First-principles data

WRu2In in P4/mmm was studied in WC, where its cell volume per atom equals 16 Å³/atom.
Within PET-MAD-S 1.6 (machine-learned potential), YPt3Ge in P4mm is found to have a cell volume per atom of 19 Å³/atom.
AuGaSe₂ in R3̄m was studied in PBEsol, where its cell volume per atom equals 23 Å³/atom.
Within PBEsol, Ca2NiCu in Amm2 is found to have a cell volume per atom of 22 Å³/atom.
Al₃O₆Y in R3 was studied in HSE06, where its cell volume per atom equals 10 Å³/atom.
Within HSE06+D3(BJ), Hf₂PtS₅Se in P3m1 is found to have a cell volume per atom of 20 Å³/atom.
AgCu₆In in P6̄m2 was studied in r2SCAN-L, where its cell volume per atom equals 14 Å³/atom.
MgCd4Se5 in R3m (-2.4% biaxial strain in the (0001) plane) was studied in r2SCAN+D3(BJ)-ATM, where its cell volume per atom equals 27 Å³/atom.
Cu2ZnSnS4 in I-4 (+1.2% biaxial strain in the (001) plane) was studied in PBEsol, where its cell volume per atom equals 20 Å³/atom. In experiments on unstrained Cu2ZnSnS4 (I-4), the volume is 20.02 Å³/atom (293 K, diffraction).
Sr2PdPtGe6 in Amm2 was studied in r2SCAN, where its cell volume per atom equals 21 Å³/atom.
Within PBEsol, Lu₂Rh₂Sb in Immm is found to have a cell volume per atom of 20 Å³/atom.
AgBC₄N₄ in P4̄3m (uniaxially strained by -2% along [001]) was studied in r2SCAN, where its cell volume per atom equals 19 Å³/atom.